Mg3NCl2I in Pm
functional: HSE
remark: doubtful: it includes the strain energy of another functional's geometry
formation enthalpy: -1.29 eV per atom

Mg2OS5ScW in No. 1
functional: r²SCAN
atomic volume: 18.5 Å³ per atom

Al5NiPt4 in No. 123
functional: DFT-LDA
DOS within ~0.2 eV of E_F: 0.351 states/eV per atom

ThNBr (thorium nitride bromide) in No. 129, (001) biaxial strain, ε = -1.5%
functional: PET-OMat-S (machine-learned potential)
minimum optical phonon frequency ω_min at the Γ point (imaginary modes negative): 64.97 1/cm

AlMnNiRu in No. 216
functional: r²SCAN
minimum optical phonon frequency ω_min at the Γ point (imaginary modes negative): 213.6 1/cm

In2S3Sb2Te3 in No. 166
functional: DFT-LDA
formation enthalpy: -0.34 eV per atom

KNaLiAsS4 in I-4
functional: optPBE-vdW
atomic volume: 24.4 Å³ per atom

GaCoF6 in R-3
functional: PBEsol+DMFT
largest persistent d-electron local moment in the paramagnet: 3.819 μ_B
largest equal-time local magnetic moment of any d shell: 3.840 μ_B

AuAg4Sn in C2/m
functional: GGA-PBEsol
remark: without LO-TO splitting
top zone-centre optical mode: 154 1/cm

B2 RuTi
functional: DFT-LDA
atomic volume: 13.9 Å³ per atom
lab value: volume = 14.47 Å³/atom (diffraction)

BaGaNiZn in No. 160
functional: GGA-PBEsol
incompressibility: 55 GPa

Br2Cl2CsCu2Tl in No. 5
functional: r²SCAN
atomic volume: 32.9 Å³ per atom

Ir2MgSn2 in No. 164, (11-20) biaxial strain, ε = +0.75%
functional: r²SCAN
lattice strain perpendicular to the (11-20) planes: -0.724 %

Ta2TiW2 in No. 107
functional: r²SCAN+rVV10
DOS within ~0.2 eV of E_F: 1.168 states/eV per atom

MgSnBr6 in R-3, -1.5% biaxial strain in the (0001) plane
functional: DFT-LDA
atomic volume: 26.1 Å³ per atom

CaF6Ge in No. 225
functional: GGA-PBEsol
ν_H: 0.318